Computed values

Within HSE06, bismuth at the phosphorus position in Mg2PN3 (Cmc2_1) (site fraction 1/8) is found to have a calculated widest DOS gap near the Fermi level EF of 3.405 eV and a calculated HOMO-LUMO gap of 3.405 eV. Measurements on undoped Mg2PN3 (Cmc21) find a band gap of 5.3 eV (powder, N K-edge X-ray emission and absorption spectroscopy).
Within PET-OMAD-S+D3(BJ) (machine-learned potential), Sb2SeTe2 (P2/m) is found to have a B0 of 48 GPa. As measured, Sb2SeTe2 (R-3m) has a bulk modulus of 44 GPa (powder, high-pressure X-ray diffraction).
Tin at the tantalum position in a sheet of PtTa2Se6 (site fraction 1/6) was studied in r2SCAN, where its DOS within ~0.4 eV of EF equals 0.220 states/eV per atom.
Within LDA, the (11-20) surface plane of Mo2CrRuN4 (P3m1) (film 4.2 angstroms in thickness) is found to have a workfunction of 4.4 eV.
Barium at the cesium position in CsHF (C2/m) (site fraction 1/8) was studied in PBEsol, where its energy of substitution equals -0.5 eV.
The (100) surface plane of Y3Pd (Pnma) (film 10.4 angstroms in thickness) was studied in r2SCAN, where its workfunction equals 2.7 eV.
A (001) film of Rh4Pd (about 14 Å thick ({110} on the underlying cubic axes), with Pt for the outermost Rh) was studied in PBEsol, where its workfunction equals 5.4 eV.
Mo substituting for Hf in ScHfP2 (I41/amd) (1 in 8) was studied in r2SCAN, where its DOS within ~0.4 eV of EF equals 0.313 states/eV per atom.